Computed values

| Compound | Space group | Case | experiment | Functional | Result |
|---|---|---|---|---|---|
| W2V3C5 | I-4m2 | on the lattice of W2Si3C5 | - | DFT (r2SCAN) | ⟨d_NN⟩ 1.943 Å; avg. NN distance at the V site (4 neighbors) 1.927 Å |
| InSe (indium monoselenide) | - | freestanding sheet, +3% biaxial strain in its plane | - | DFT (PBE) | ⟨d_NN⟩ 2.713 Å; thickness between the outermost atoms 5.253 Å; shortest bond length from In to its first coordination sphere 2.713 Å; longest In bond length in the first coordination shell 2.834 Å |
| beta1-PdZn | - | - | a = 2.899, c = 3.346 Å (diffraction) | DFT (PBE) | ⟨d_NN⟩ 2.673 Å; lattice parameter along the a axis 2.916 Å; c-axis length 3.402 Å; avg. NN distance at the Zn site (12 neighbors) 2.754 Å |
| SnPbSeTe | P21/m | +2.4% biaxial strain in the (100) plane, other dimensions held | - | DFT (PBEsol) | ⟨d_NN⟩ 3.034 Å; shortest bond length from Te to its first coordination sphere 3.078 Å; longest Te bond length in the first coordination shell 3.380 Å |